With r2SCAN+SOC, we obtain for tetragonal NiBa₂O₂F₂ (space group I4/mmm) a calculated band gap of 0.00 eV. Calculations on tetragonal SnPt₂SrGe (space group P4/nmm) with HSE12s+SOC yield a calculated band gap of 0.00 eV. With HSE06, we obtain for wurtzite-derived Mg₂PN₃ a lattice constant a of 9.701 Å, a lattice constant b of 5.641 Å, a lattice constant c of 4.693 Å, a density of 3.145 g/cm³, a mean distance to the nearest neighbour of 1.774 Å and a shortest distance from N to its first shell of neighbours of 1.611 Å. Experimentally, Mg2PN3 (Cmc21) has a = 9.759, b = 5.635, c = 4.743 Å (diffraction, on the paper's own axes). With HSE06, we obtain for orthorhombic VAlO₄ (space group Cmcm) a mean electron mass of 2.07 electron masses. With MEAM (force field), we obtain for monoclinic FeMn₅Co₆ (space group C2/m) a bulk modulus of 179 GPa. With TPSS, we obtain for trigonal Pt₂ZrS₂Se₄ (space group P3̄m1) a density of states within about 0.2 eV of the Fermi level of 0.138 states/eV per atom. With revTPSS, we obtain for monoclinic Ti₂ZrSrO₇ (space group C2) (constrained to the CaZrTi₂O₇ lattice) a hole mass (harmonic mean over directions) of 1.706 m_e. Calculations on monoclinic Zn₂MgCl₆ (space group C2/m) with r2SCAN+rVV10 yield a lattice constant a of 15.52 Å, a lattice constant b of 3.565 Å, a lattice constant c of 7.131 Å, a density of 3.181 g/cm³, a mean distance to the nearest neighbour of 2.458 Å and a β of the conventional cell of 103.3 °.